Calculated properties

r2SCAN+rVV10 gives Nb2SeO6 [P21] an average volume per atom of 13.9 Å³/atom. r2SCAN+rVV10 predicts that Be3Sb2P4 [P21/m] has an average volume per atom of 19.5 Å³/atom. GGA-PBEsol gives Pt2CuBe [Fm-3m] a mass per unit volume of 15.59 g/cm^3, a formation energy ΔEcp relative to the most competing phases of 83 meV atom⁻¹ and a density of states at the Fermi level of 0.23 per eV per atom. r²SCAN gives La6Co5GeC5 [Pmmm] a G-modulus of 41 GPa and a Young's modulus of 109 GPa. r2SCAN+U+rVV10 gives FeNbO2F4 [P21/c] a maximum local magnetic moment of 4.05 Bohr magnetons, a net magnetization of 0.00 T and an energy of the lowest non-ferromagnetic order relative to the ferromagnetic state of -54 meV per magnetic atom. HSE predicts that Ga2AlAs3 [Imm2] (carriers: electrons) has a smallest principal electron effective mass (HSE06) of 0.09 m_e, a HSE06 electron effective mass along the heaviest direction of 0.10 m_e, an assured m*_DOS,e (HSE06) of 0.09 m_e, an electron Fermi-surface complexity factor calculated with the HSE06 hybrid functional of 0.9, an assured Fermi surface complexity factor for electrons from HSE06 of 0.9 and a minimum same-k energy spacing from the lowest conduction band to the next near the conduction band minimum in HSE06 of 1.05 eV. r²SCAN gives the (011) surface of Cs2MgGe4 [Pccn] a surface formation energy of 0.16 J m⁻². HSE gives Ca3LaSb3 [R3c] a calculated minimum direct band gap of 1.08 eV and a calculated SOC-corrected band gap of 0.41 eV. r²SCAN gives SrMn2PtTe6 [Pm] an average volume per atom of 31.6 Å³/atom. r²SCAN gives ScIr2 [P63/mmc] a mass per unit volume of 14.39 g/cm^3, a formation energy ΔEcp relative to the most competing phases of -35 meV atom⁻¹, a cohesive energy of the solid of 6.94 eV atom⁻¹ and a density of states at the Fermi level of 0.34 per eV per atom. r²SCAN predicts that Hf4Fe4Ge3Si4 [I4/mmm] has an enthalpy of formation of -0.55 eV atom⁻¹. r²SCAN gives CdFe2S4 [P-3m1] a B0 of 31 GPa. Measurements on MgSe (zinc blende, F-43m) find a band gap of 4.05 eV (300 K). DD-RSH-CAM with spin-orbit coupling predicts that MgSe [Pm-3n] has a calculated VBM–CBM gap of 4.61 eV. r2SCAN+U gives MnTiO3F [Cc] a B0 of 181 GPa. r²SCAN gives the (130) surface of ScAsS [Cmcm] a surface formation energy of 0.58 J m⁻². GGA-PBEsol gives the (110) surface of HfSn [P213] a work function of 4.46 eV. r2SCAN+rVV10 gives NiTiB6N6F6 [P312] a G-modulus of 59 GPa and a Young's modulus of 146 GPa. r2SCAN+rVV10 gives RhOSe [P21/c] an average volume per atom of 14.2 Å³/atom. r²SCAN predicts that CrGe3 [P6/mmm] has a maximum local magnetic moment of 3.04 Bohr magnetons, a net magnetization of 0.00 T, an absolute spin polarisation at the Fermi level of 0.00 % and an energy of the lowest non-ferromagnetic order relative to the ferromagnetic state of -225 meV per magnetic atom. PBEsol+DMFT at 600 K with U = 5.6 eV and a fixed double counting, paramagnetic gives HfTiCrMn3 [R-3m] (u: 5.6, double counting: fixed, bands: pbesol, kelvin: 600) a calculated paramagnetic-phase band gap from dynamical mean-field theory of 0.0 eV, a mass enhancement m*/m from DFT+DMFT of 1.98, a DMFT Sommerfeld coefficient per mole of formula units of 44.5 mJ/(mol K²), a DMFT long-time local moment along one axis in the paramagnetic state, maximum over sites of 0.99 Bohr magnetons and a largest instantaneous local magnetic moment along one axis from DMFT of 2.31 Bohr magnetons. r2SCAN+rVV10 predicts that Ni2SeS [Pbcm] has a maximum local magnetic moment of 1.17 Bohr magnetons and a net magnetization of 0.00 T. r²SCAN predicts that the (011) surface of LaZn2 [Imma] has a surface formation energy of 0.78 J m⁻². r²SCAN gives Ba3CaGeN4 [C2] an enthalpy of formation of -0.74 eV atom⁻¹. r²SCAN predicts that Na3TbHfO5 [P21/c] has a mass per unit volume of 6.29 g/cm^3 and a formation energy ΔEcp relative to the most competing phases of 4 meV atom⁻¹. AMSET (on r2SCAN's bands) gives LiCuAl2Te4 [I-4] (light: 450, lifetime: 1, gap: HSE06, bands: semilocal) a μe in the photovoltaic cell of 253.6 cm²/Vs and a hole mobility (μh) of the cell's absorber of 92.6 cm²/Vs. r2SCAN+U gives Fe3CrMo2O12 [P-1] a mass per unit volume of 4.75 g/cm^3 and a formation energy ΔEcp relative to the most competing phases of 58 meV atom⁻¹. As measured, MgMoO4 (C2/m) has an optical gap of 4.97 eV (the energy at which the edge's Urbach tails converge, from 100 to 500 K, by optical absorption, on a single crystal). HSE predicts that MgMoO4 (magnesium molybdate) [F-43m] has a calculated VBM–CBM gap of 5.95 eV. r2SCAN+U+rVV10 gives Cr4OF14 [C2/m] a maximum local magnetic moment of 1.71 Bohr magnetons, a net magnetization of 0.00 T and an energy of the lowest non-ferromagnetic order relative to the ferromagnetic state of -11 meV per magnetic atom. Measurements on Nb4B3C2 (Cmcm) find a volume of 10.55 Å³/atom (diffraction). r²SCAN gives Nb4B3C2 [Cmcm] an average volume per atom of 10.6 Å³/atom. r²SCAN gives the (001) surface of Cr5B3 [I4/mcm] (alternative termination, non-spin-polarized) a surface formation energy of 3.64 J m⁻². r²SCAN gives In2TeO6 (indium tellurate) [P321] (without spin polarization) a mass per unit volume of 6.76 g/cm^3 and a cohesive energy of the solid of 4.26 eV atom⁻¹. As measured, CoO (Fm-3m) has a density of 6.45 g/cm³ (fcc). r2SCAN+U gives rock-salt cobalt(II) oxide [Fm-3m] a mass per unit volume of 6.43 g/cm^3.